DFT results

When B2SO6 [#87] is calculated with r²SCAN+rVV10, the E_form is -1.9 eV per atom.
When Sn2(BF4)F3 [C2/m] (no spin) is calculated with r²SCAN+rVV10, the E_form is -2.7 eV per atom.
We ran r²SCAN on NbO(AsO4) [P21/c] and found that its E_form is -2.1 eV per atom.
When LaTh2SbTe2 [P-3m1] is calculated with r²SCAN+rVV10, the E_form is -1.4 eV per atom.
We ran r²SCAN on Ba6CaI2F12 [P-6] and found that its E_form is -3.9 eV per atom.
We ran r²SCAN on CoCu2Ga7 [#128] and found that its E_form is -0.1 eV per atom.
When InHfF5 [Cmcm] is calculated with HSEsol, the E_form is -3.3 eV per atom.
When Cu3Cd2Zn2Al3Te8Se2 [#5] is calculated with r²SCAN, the E_form is -0.5 eV per atom.
When Ba2Zr2Al7Bi [#164] is calculated with PBEsol, the E_form is -0.4 eV per atom.
When RbScF4 [Cmcm] is calculated with r²SCAN, the E_form is -3.9 eV per atom.
When Rb3HTe [#221] is calculated with r²SCAN+rVV10, the E_form is -0.9 eV per atom.
When MnP-type IrSi is calculated with r²SCAN+rVV10, the E_form is -0.7 eV per atom. Measurements on it find a formation enthalpy of -129 kJ/mol.
We ran r²SCAN on Ca3Mg8Rh4 [#225] and found that its E_form is -0.4 eV per atom.
When Sn [I4/mmm] is calculated with r²SCAN+rVV10, the E_form is 0.1 eV per atom. In experiments on Sn (gray, Fd-3m), the formation enthalpy is -0.5 kcal/mol, or -0.0217 eV/atom (298 K).
When Ti3O3N2 [#63] is calculated with r²SCAN, the E_form is -2.6 eV per atom.
When Ba3Si4C6 [#191] is calculated with r²SCAN, the E_form is -0.3 eV per atom.
When SmHf2Rh3 [#123] is calculated with r²SCAN, the E_form is -0.9 eV per atom.
When Fe6Ge2B [#189] is calculated with r²SCAN, the E_form is -0.1 eV per atom.
We ran r²SCAN on Ra2OsO6 [#225] and found that its E_form is -2.0 eV per atom.
When CsNaLiAlO3 [#40] is calculated with r²SCAN, the E_form is -2.3 eV per atom.
When Ca2Fe2O5 [#166] is calculated with r²SCAN+U, the E_form is -2.4 eV per atom. In experiments on Ca2Fe2O5 (Pnma), the formation enthalpy is -2124.2 kJ/mol (298 K).
When InAsO4 [#63] is calculated with r²SCAN+rVV10, the E_form is -1.6 eV per atom. Experiment gives InAsO4 (phase not stated) a formation enthalpy of -233.8 kcal/mol (298 K).
When Cs2S8O25 [#1] is calculated with r²SCAN+rVV10, the E_form is -1.4 eV per atom.
When Mg6CdMnGa8Al8O32 [P1] is calculated with r²SCAN, the E_form is -2.7 eV per atom.